MnTe (I$\bar{4}$m2) was studied in PBEsol, where its largest single-site spin moment (m$_{max}$) equals 4.118 μ_B. Experiment gives MnTe (NiAs type, P63/mmc) an ordered moment of 5 μB (for Mn).
Within PBEsol, Li$_{3}$CuF$_{6}$ (R3) is found to have a largest single-site spin moment (m$_{max}$) of 1.065 μ_B.
ordered Fe$_{2}$Ga$_{0.5}$Al$_{0.5}$N (P$\bar{6}$m2) was studied in HSE06, where its largest single-site spin moment (m$_{max}$) equals 0.359 μ_B.
Within TASK, LiCrS$_{2}$ (P$\bar{3}$m1) (lattice fixed to that of LiCrSe$_{2}$) is found to have a largest single-site spin moment (m$_{max}$) of 3.107 μ_B. Experimentally, unstrained LiCrS2 (P-3m1) has an ordered moment of 2.26 μB (powder, for Cr, neutron diffraction).
ZrTiMoO$_{6}$ (Cm) (lattice fixed to that of HfZrMoO$_{6}$) was studied in r2SCAN, where its largest single-site spin moment (m$_{max}$) equals 1.656 μ_B.
Within HSE06, VRhTe (F$\bar{4}$3m) is found to have a largest single-site spin moment (m$_{max}$) of 2.172 μ_B.
Ag$_{2}$Cr$_{3}$TaS$_{8}$ (R$\bar{3}$m) (uud state) was studied in LDA, where its largest single-site spin moment (m$_{max}$) equals 2.490 μ_B and its total energy with respect to the solution started from parallel spins equals 21.36 meV per Cr atom.
MnRh$_{2}$WO$_{8}$ (Cmmm) (-3.6% biaxial strain in (100), no Poisson relaxation) was studied in HSE06, where its largest single-site spin moment (m$_{max}$) equals 2.883 μ_B.
Within r2SCAN, Ti$_{2}$Si$_{2}$O$_{7}$ (C2/m) (remark: doubtful: it relaxed to a cell whose proportions differ from the given one's by over 8%) is found to have a largest single-site spin moment (m$_{max}$) of 0.905 μ_B.
Pr2O2S (P-3m1) (+1.5% biaxial strain in the (11-20) plane) was studied in PBEsol+U+SOC, where its largest single-site spin moment (m$_{max}$) equals 1.864 μ_B and its maximum absolute site-resolved orbital moment m$_{orb}$ equals 1.596 μ_B.
VSe$_{2}$ (P6$_{3}$mc) was studied in r2SCAN+D3(BJ), where its largest single-site spin moment (m$_{max}$) equals 1.083 μ_B.
Ba2CuSi2O7 (P-421m) (at 6 GPa) was studied in AK13, where its largest single-site spin moment (m$_{max}$) equals 0.685 μ_B.
Within PBE, Nb3Co4B5C2 (Cmcm) is found to have a largest single-site spin moment (m$_{max}$) of 0.000 μ_B.
cubic double perovskite Sr$_{2}$CrTaO$_{6}$ (moments aligned ferromagnetically) was studied in r2SCAN, where its largest single-site spin moment (m$_{max}$) equals 2.765 μ_B.
Within vdW-DF, SrReF$_{6}$ (R$\bar{3}$) is found to have a largest single-site spin moment (m$_{max}$) of 2.221 μ_B.
URb2Br6 (Fm-3m, No. 225) was studied in v2-sregTM, where its largest single-site spin moment (m$_{max}$) equals 2.107 μ_B.
Within DD-r2SCANH, KMnCl$_{3}$ (Pm$\bar{3}$m) (at 2 GPa) is found to have a largest single-site spin moment (m$_{max}$) of 4.555 μ_B. When KMnCl3 (orthorhombic, Pnma) at ambient pressure is measured, the ordered moment is 3.78 μB (for Mn, 1.4 K).
BaCaRuGaO$_{6}$ (F$\bar{4}$3m) was studied in rVV10 (remark: not the ground state), where its largest single-site spin moment (m$_{max}$) equals 1.900 μ_B.
Within MN15, CsCrTe$_{2}$ (R3m) (at 0.5 GPa) is found to have a largest single-site spin moment (m$_{max}$) of 3.706 μ_B.
Within HSE12s, H$_{4}$CuO$_{2}$F$_{2}$ (C2/m) is found to have a largest single-site spin moment (m$_{max}$) of 0.856 μ_B. When it is measured, the ordered moment is 0.8 μB (for Cu, neutron diffraction).
Within r2SCAN+SOC, RbCeS$_{2}$ (R$\bar{3}$m) is found to have a largest single-site spin moment (m$_{max}$) of 0.975 μ_B and a maximum absolute site-resolved orbital moment m$_{orb}$ of 0.191 μ_B.
Within AM05, spinel Ni$_{2}$GeO$_{4}$ is found to have a largest single-site spin moment (m$_{max}$) of 1.538 μ_B. As measured, it has an ordered moment of 2.2 μB (spinel, for Ni, neutron diffraction).
Within SCAN+rVV10, MnGe$_{4}$S$_{5}$ (I4) (moments aligned ferromagnetically) is found to have a largest single-site spin moment (m$_{max}$) of 4.354 μ_B.
MnTiF$_{6}$ (R$\bar{3}$) was studied in LDA+U, where its largest single-site spin moment (m$_{max}$) equals 4.530 μ_B.